Crystal & Symmetry & Case & Theory & Remark & Theoretical bandgap [eV] & experiment \\
\hline
Nb3Pd & Pm-3n & - & HSE12s & - & 0.00 & - \\
monoclinic tin hafnium tantalum sulfide SnHfTa2S8 & P2/m, No. 10 & - & HSE03 & - & 0.00 & - \\
monoclinic sodium magnesium zirconium selenide Na2MgZrSe4 & P2/m, No. 10 & +1% (010) biaxial strain & DFT-PBEsol & - & 0.59 & - \\
rhombohedral intermetallic FeIr3 & R-3m, No. 166 & - & DFT-HSE06 & - & 0.00 & - \\
orthorhombic Ag2HgGeSe2Te2 & Fmm2, No. 42 & +1.5% axial strain in the [100] direction & PBEsol+D3(BJ) & - & 0.00 & - \\
cubic calcium telluride CaTe & Pm-3m, No. 221 & - & evGW@r2SCAN & - & 1.26 & CaTe (Fm-3m): optical gap = 4.1 eV \\
KLaS2 & R-3m & +1.5% uniaxial strain along [1-100] & DD-RSH-CAM+SOC & - & 4.18 & KLaS2 (R-3m): optical gap = 3.82 eV (at room temperature, from the photoluminescence excitation spectrum, on a lightly Eu-doped single crystal) \\
cubic ordered Zr0.75Ti0.25O2 & P-43m, No. 215 & - & DFT-HSE06 & - & 5.17 & - \\
orthorhombic ruthenium tungsten oxide Ru3WO8 & Immm, No. 71 & - & PBEsol+SOC & - & 0.00 & - \\
rhombohedral lithium bismuth sulfide LiBiS2 & R-3m, No. 166 & +0.75% (0001) biaxial strain & DD-r2SCANH & - & 2.16 & - \\
orthorhombic LaTlOSe2 & Aem2, No. 39 & - & PBE0 & - & 2.22 & - \\
Sr2AgO2I & R-3m & on the lattice of Sr2AgO2Br & EV93 & - & 3.20 & - \\
cubic Ge3P4 & P-43m, No. 215 & in the Si3P4 lattice & DFT-r2SCAN & doubtful: the gap is so narrow that the bands may be crossed or inverted & 0.09 & - \\
tetragonal intermetallic Nb2Al & I4/mcm, No. 140 & - & DFT-PBEsol & - & 0.00 & Nb2Al (phase not stated): band gap = 0 eV (metallic, no gap) \\
solid hydrogen peroxide (HO) & P41212 & at 6 GPa & HSE06+D3 & - & 7.41 & - \\
monoclinic CsSbN & C2/m, No. 12 & - & HSEsol & - & 0.00 & - \\